PBE gives Sb on the Te site (3-fold site) in Ge2 Se1 Sn1 Te2 [No. 156] (1 in 8) a unit cell dimension a of 4.196 angstrom, a cell parameter along the c axis of 11.07 angstrom, an average nearest-neighbor distance at the 3-coordinate dopant site of 2.790 angstrom and a relative variation of the volume per atom of -1.079 %. In the lab, HfN (Fm-3m) shows a shear modulus of 141 GPa (isotropic average), a Young's modulus of 464 GPa (NaCl type), a C11 of 679 GPa (rock salt), a C12 of 119 GPa (295 K, neutron scattering) and a C44 of 150 GPa (rock salt). PBE gives rock-salt HfN [Fm-3m] a density of states N(E) averaged over approximately E_F ± 0.4 eV of 0.316 states/eV per atom, a G_Hill of 153.2 GPa, a Young's modulus (Voigt–Reuss–Hill average) of 385.2 GPa, an elastic stiffness coefficient c11 of 571.2 GPa, an elastic stiffness coefficient c12 of 111.4 GPa and an elastic stiffness coefficient c44 of 116.0 GPa.